DFT results

GeSi2O6 (space group C2), neutral O vacancy (site 1 of 3), 36-atom cell, from the pure elements by PBEsol (remark: doubtful) -> formation energy 4.16 eV
Ni3S4 (space group I41/amd), Mg substituting for Ni (4-fold site), 1 in 12 by optB88-vdW (remark: doubtful: it includes the strain energy of another functional's geometry) -> ΔE_sub -0.91 eV
ordered SrSe0.75S0.25 (space group Pm-3m), neutral S_i, 32-atom cell, from the pure elements by revPBE+D3(BJ) -> formation energy 0.76 eV
TaZr (space group Cmmm), (010)-oriented surface, 11.9 Å film by PBE (remark: doubtful: it includes the strain energy of another functional's geometry) -> γ_surf 1.55 J/m²
ordered GaP0.2As0.4Sb0.4 (space group R3m) by LDA (remark: doubtful: it includes the strain energy of another functional's geometry) -> formation energy -0.22 eV/atom
trigonal Te, I_Te, 1 in 27 by PBE+D3(BJ) (remark: doubtful) -> ΔE_sub -0.10 eV
NaTl-type LiCd (space group Fd-3m), (111) surface, 15.3 Å film by LDA (VWN) -> calculated band gap 0.00 eV
WMo4 (space group Fmmm), (010) surface, 8.8 Å film by PET-OMAD-S (machine-learned potential) -> γ_surf 3.08 J/m²
ordered Mg0.5Zn0.5Te (space group Pmn21), (100)-oriented surface, 4.5 Å film by MACE-MPA-0 (machine-learned potential) -> γ_surf 0.20 J/m²
ordered GaP0.8As0.2 (space group Cm), (010)-oriented surface, 5.9 Å film by PBE -> valence band maximum below the vacuum level 5.33 eV
NiPS3 (space group C2/m) by r2SCAN+rVV10 (remark: not the ground state) -> highest spin magnetic moment among all atomic sites 1.364 μ_B [experimental value: ordered moment 1.05 μB (monoclinic layered honeycomb, for Ni, quoted from earlier experiment)]
zinc blende AlP (space group F-43m), (110)-oriented surface, 5.8 Å film by r2SCAN -> valence band maximum below the vacuum level 5.79 eV
SnSi2CGe2 (space group Imm2), (100) surface, 7.7 Å film by PBEsol -> work function 4.73 eV
NiAs-type PV by PBE -> DOS within ~0.2 eV of EF 0.619 states/eV per atom
Hf2IPSi2 (space group P4mm) by MS2 -> DOS within ~0.4 eV of EF 0.272 states/eV per atom
ordered Na0.5Li0.5AlO2 (space group C2/m) by PBEsol -> Hill-averaged shear modulus GH 101.3 GPa, Hill-averaged Young's modulus 246.1 GPa, Poisson's ratio (Hill) 0.215, longitudinal sound velocity vl (polycrystalline) 8.975 km/s, polycrystalline shear wave velocity 5.408 km/s